DFT results

At the rev-vdW-DF2 level, GeBi2Sb2Te7 (P3m1) shows a lattice constant a of 4.346 Å, a lattice constant c of 23.83 Å, a density of 6.932 g/cm³, a mean distance to the nearest neighbour of 3.055 Å, a shortest distance from Ge to its first shell of neighbours of 3.008 Å and a longest distance from Ge to its first shell of neighbours of 3.017 Å.
According to GGA-PBEsol, copper thiogallate (CuGaS2) (P3m1) has a lattice constant a of 3.726 Å, a lattice constant c of 6.132 Å, a density of 4.445 g/cm³ and a longest distance from S to its first shell of neighbours of 2.384 Å. In experiments on CuGaS2 (chalcopyrite, I-42d), the density is 4.38 g/cm³ (298 K).
At the r²SCAN level, Sn3Ge4Si3 (Cm) (-3% biaxial strain in the (001) plane) shows a lattice constant a of 13.34 Å, a lattice constant b of 4.005 Å, a lattice constant c of 10.17 Å, a density of 5.037 g/cm³, a mean distance to the nearest neighbour of 2.447 Å and a shortest distance from Sn to its first shell of neighbours of 2.534 Å.
At the GGA-PBE level, PdNiAs (P-62m) (+1.2% uniaxial strain along [11-20]) shows a lattice constant a of 6.238 Å, a lattice constant c of 3.764 Å, a density of 9.351 g/cm³, a mean distance to the nearest neighbour of 2.446 Å, a shortest distance from Pd to its first shell of neighbours of 2.548 Å and a longest distance from Pd to its first shell of neighbours of 3.309 Å. When unstrained PdNiAs (majakite) is measured, the density is 10.42 g/cm³ (X-ray density).
At the GGA-PBEsol level, KCuH2O2 (C2) shows a lattice constant a of 7.247 Å, a lattice constant c of 3.988 Å, a density of 2.711 g/cm³, a mean distance to the nearest neighbour of 1.394 Å and a β of the conventional cell of 107.8 °.
At the r²SCAN level, a 2D form of plumbous oxide (PbO) (+2.4% uniaxial strain in its plane, at right angles to a shortest lattice vector) shows a lattice constant a of 4.694 Å, a lattice constant b of 5.790 Å, a mean distance to the nearest neighbour of 2.224 Å, a height between the outermost atoms of 2.708 Å, a shortest distance from Pb to its first shell of neighbours of 2.224 Å and a longest distance from Pb to its first shell of neighbours of 2.466 Å.
At the GGA-PBE level, InGaAlAs3 (P3m1) (+1.5% uniaxial strain along [11-20]) shows a lattice constant a of 4.162 Å, a lattice constant c of 10.21 Å, a density of 4.686 g/cm³, a mean distance to the nearest neighbour of 2.515 Å, a shortest distance from Al to its first shell of neighbours of 2.470 Å and a longest distance from Al to its first shell of neighbours of 2.538 Å.
At the GGA-PBEsol level, GeSiC2 (P3m1) (P3m1 order with 25% unlike pairs) shows a lattice constant a of 3.159 Å, a lattice constant c of 10.36 Å, a density of 4.629 g/cm³ and a mean distance to the nearest neighbour of 1.917 Å.
According to GGA-PBE, NiCu4Zn5 (P4/mmm) (-0.8% biaxial strain in the (001) plane) has a lattice constant a of 2.701 Å, a lattice constant c of 17.66 Å, a density of 8.244 g/cm³, a mean distance to the nearest neighbour of 2.590 Å, a shortest distance from Zn to its first shell of neighbours of 2.529 Å and a longest distance from Zn to its first shell of neighbours of 2.701 Å.
According to rev-vdW-DF2, BiTaTe4 (P-6m2) has a lattice constant a of 3.760 Å, a lattice constant c of 14.70 Å, a density of 8.306 g/cm³, a mean distance to the nearest neighbour of 2.979 Å, a shortest distance from Bi to its first shell of neighbours of 3.136 Å and a longest distance from Bi to its first shell of neighbours of 3.136 Å.
According to GGA-PBEsol, spinel cadmium thioindate has a lattice constant a of 10.84 Å, a density of 4.912 g/cm³ and a mean distance to the nearest neighbour of 2.546 Å. In the lab, it shows a = 10.797 Å and a density of 4.93 g/cm³ (spinel).
According to PBE+D3(BJ), HfS3 (P21/m) (+4.5% biaxial strain in the (001) plane) has a lattice constant a of 5.272 Å, a lattice constant b of 3.733 Å, a lattice constant c of 8.645 Å, a density of 5.407 g/cm³, a mean distance to the nearest neighbour of 2.340 Å and a shortest distance from S to its first shell of neighbours of 2.082 Å. Experimentally, HfS3 (P21/m) has a = 5.092, b = 3.595, c = 8.967 Å (diffraction, on the paper's own axes). Experimentally, unstrained HfS3 (P21/m) has a density of 5.7 g/cm³.
According to GGA-PBEsol, ZrMoN2 (P-6m2) (+0.5% biaxial strain in the (0001) plane) has a lattice constant a of 2.951 Å, a lattice constant c of 5.806 Å, a density of 8.159 g/cm³, a mean distance to the nearest neighbour of 2.195 Å, a shortest distance from Mo to its first shell of neighbours of 2.149 Å and a longest distance from Mo to its first shell of neighbours of 2.149 Å.
According to GGA-PBEsol, olivine lithium iron(II) phosphate (remark: not the ground state) has a lattice constant a of 10.23 Å, a lattice constant b of 5.965 Å, a lattice constant c of 4.680 Å, a density of 3.669 g/cm³, a mean distance to the nearest neighbour of 1.695 Å and a shortest distance from Fe to another atom of 2.034 Å. In the lab, it shows a = 10.343, b = 6.018, c = 4.701 Å (olivine (triphylite), 300 K, Pnma setting, powder XRD, on the paper's own axes) and a density of 3.6 g/cm³ (olivine, theoretical (X-ray) density).
At the GGA-PBE level, CaZrRh2In10 (Pmmm) (-3.6% uniaxial strain along [001]) shows a lattice constant a of 4.682 Å, a lattice constant b of 7.541 Å, a lattice constant c of 8.990 Å, a density of 7.770 g/cm³, a mean distance to the nearest neighbour of 2.864 Å and a shortest distance from Rh to its first shell of neighbours of 2.712 Å.
At the GGA-PBE level, TaRe2Mo2P5 (Amm2) shows a lattice constant a of 3.175 Å, a lattice constant b of 3.272 Å, a lattice constant c of 28.29 Å, a density of 10.17 g/cm³, a mean distance to the nearest neighbour of 2.460 Å and a shortest distance from Ta to its first shell of neighbours of 2.499 Å.